Q: What does PBE+D3 give for cubic GaLi3 [No. 225]?
A: The atomic volume is 15 Å³/atom.

Task: estimate the MACE-MPA-0 (machine-learned potential) result for Ta2CrC3 [Immm].
Answer: atomic volume 10 Å³/atom

Q: What does PET-MAD-S 1.6 (machine-learned potential) give for PdTe2 [P-3m1] (at 1.5 GPa)?
A: The atomic volume is 25 Å³/atom.
Measurements on PdTe2 (P-3m1) at ambient pressure find a volume of 23.90 Å³/atom (113 K, diffraction).

Task: estimate the DFT-PBEsol result for hexagonal CuKO [No. 194].
Answer: atomic volume 15 Å³/atom
Experimentally, CuKO (I-4m2) has a volume of 19.82 Å³/atom (diffraction).

Task: estimate the MS2 result for zinc-blende ZnS.
Answer: atomic volume 20 Å³/atom
In experiments on it, the volume is 19.78 Å³/atom (diffraction).

Task: estimate the revPBE+D3(BJ) result for wurtzite ZnO (-1% uniaxial strain along [0001]).
Answer: atomic volume 12 Å³/atom
As measured, unstrained ZnO (P63mc) has a volume of 11.80 Å³/atom (diffraction).

Q: What does PET-OMAD-S (machine-learned potential) give for monoclinic Zr2Hf5C7 [No. 12] (-2% biaxial strain in the (100) plane)?
A: The atomic volume is 12 Å³/atom.

Q: What does MACE-MPA-0 (machine-learned potential) give for rhombohedral RuZrN2 [No. 166]?
A: The atomic volume is 11 Å³/atom.